Benchmark for alpha-ZnP2

Bulk modulus
- calculated, r2SCAN+rVV10: 80 GPa
- calculated, DFT-r2SCAN: 77 GPa
- measured: 62.91 GPa (listed as experimental)
- measured: 63.6 GPa (by ultrasound, on a single crystal)

Density
- calculated, DFT-r2SCAN: 3.59 g/cm³
- calculated, DFT-PBEsol: 3.644 g/cm³
- calculated, r2SCAN+rVV10: 3.62 g/cm³
- calculated, DFT-HSE06: 3.53 g/cm³
- calculated, r2SCANh: 3.58 g/cm³
- measured: 3.51 g/cm³ (tetragonal)

Lattice constant c
- calculated, DFT-PBEsol: 18.37 Å
- measured: 18.65 Å (tetragonal)
- measured: 18.668 Å (tetragonal)

Band gap
- calculated, HSE06@PBE: 2.12 eV
- calculated, r2SCANh: 2.16 eV
- calculated, G₀W₀@r2SCAN: 2.24 eV
- calculated, PW91: 1.41 eV
- calculated, DFT-PBEsol: 1.34 eV
- calculated, GLLB-SC: 2.39 eV
- calculated, DFT-HSE06: 2.14 eV
- calculated, DFT-r2SCAN: 1.64 eV
- calculated, r2SCAN+rVV10: 1.58 eV
- calculated, DD-r2SCANH with spin-orbit coupling: 2.17 eV
- measured: 2.14 eV (300 K, indirect absorption edge)
- measured: 2.18 eV (single crystal, 293 K)

Lattice constant a
- calculated, DFT-PBEsol: 5.027 Å
- measured: 5.074 Å (tetragonal)

Volume
- calculated, r2SCANh: 19.67 Å³/atom
- calculated, DFT-PBEsol: 19.34 Å³/atom
- calculated, DFT-r2SCAN: 19.66 Å³/atom
- calculated, PET-OMat-S (machine-learned potential): 20.21 Å³/atom
- calculated, r2SCAN+rVV10: 19.44 Å³/atom
- calculated, DFT-HSE06: 19.98 Å³/atom
- measured: 19.82 Å³/atom (diffraction)
- measured: 19.99 Å³/atom (diffraction)